First-principles data

Calculations on Zn3HgTe4 (Pmn2_1, no. 31) with r2SCAN + spin-orbit coupling yield a r2SCAN+SOC band gap of 0.96 eV.

Calculations on ZnBi2Cs2S5 (Pnma, no. 62) with r2SCAN + spin-orbit coupling yield a r2SCAN+SOC band gap of 1.40 eV.

Calculations on okayamalite (Ca2SiB2O7) with r2SCAN + spin-orbit coupling yield a r2SCAN+SOC band gap of 6.60 eV.

Calculations on AgSrO2 (C2/m, no. 12) with r2SCAN + spin-orbit coupling yield a r2SCAN+SOC band gap of 0.83 eV.

With r2SCAN + spin-orbit coupling, we obtain for C36H30I2P2Pd (P-1, no. 2) a r2SCAN+SOC band gap of 1.95 eV.

With r2SCAN + spin-orbit coupling, we obtain for Ba3Ag3InTe6 (Cmc21) a r2SCAN+SOC band gap of 0.86 eV.

With r2SCAN + spin-orbit coupling, we obtain for Cu2CeBaCl8 (P-3, no. 147) a r2SCAN+SOC band gap of 0.42 eV.

With r2SCAN + spin-orbit coupling, we obtain for PbAs2O4 (P21/c) a r2SCAN+SOC band gap of 3.13 eV.

Calculations on Pb2GeSe4O12 (P2_1/c, no. 14) with r2SCAN + spin-orbit coupling yield a r2SCAN+SOC band gap of 3.60 eV. Experimentally, Pb2GeSe4O12 (monoclinic) has a band gap of 4.1 eV.

With r2SCAN + spin-orbit coupling, we obtain for C15H17BrN2O4 (P2_1, no. 4) a r2SCAN+SOC band gap of 4.60 eV.

Calculations on C10H11BrO2 (P2_1, no. 4) with r2SCAN + spin-orbit coupling yield a r2SCAN+SOC band gap of 3.25 eV.

With r2SCAN + spin-orbit coupling, we obtain for Sr4SBr6 (P4_2/nmc, no. 137) a r2SCAN+SOC band gap of 4.45 eV.

Calculations on ScAcSrO4 (I4mm, no. 107) with r2SCAN + spin-orbit coupling yield a r2SCAN+SOC band gap of 3.88 eV.

With r2SCAN + spin-orbit coupling, we obtain for AsPSe3 (Ima2, no. 46) a r2SCAN+SOC band gap of 1.36 eV.

With r2SCAN + spin-orbit coupling, we obtain for CsMgBr3 (cesium magnesium bromide) (P6_3/mmc, no. 194) a r2SCAN+SOC band gap of 5.02 eV.

With r2SCAN + spin-orbit coupling, we obtain for K2Ag2SiS4 (Fddd) a r2SCAN+SOC band gap of 2.70 eV.

Calculations on C6H15NO4 (P-3, no. 147) with r2SCAN + spin-orbit coupling yield a r2SCAN+SOC band gap of 6.03 eV.

Calculations on ThCeN3H (P3m1, no. 156) with r2SCAN + spin-orbit coupling yield a r2SCAN+SOC band gap of 1.18 eV.

With r2SCAN + spin-orbit coupling, we obtain for Ta2SrFr2O7 (I4/mmm, no. 139) a r2SCAN+SOC band gap of 2.55 eV.

Calculations on Li3Zr4F19 (P-1) with r2SCAN + spin-orbit coupling yield a r2SCAN+SOC band gap of 6.59 eV.

Calculations on In5P3S3 (Pmm2) with r2SCAN + spin-orbit coupling yield a r2SCAN+SOC band gap of 1.17 eV.

With r2SCAN + spin-orbit coupling, we obtain for NbON (C2/m) a r2SCAN+SOC band gap of 2.10 eV. In experiments on NbON (P21/c), the optical gap is 2.1 eV (at an unstated temperature, on a film).

With r2SCAN + spin-orbit coupling, we obtain for Sr2GaTaO6 (Fm-3m) a r2SCAN+SOC band gap of 4.40 eV.

Calculations on Ti3Cs4S14 (C2/c, no. 15) with r2SCAN + spin-orbit coupling yield a r2SCAN+SOC band gap of 1.49 eV.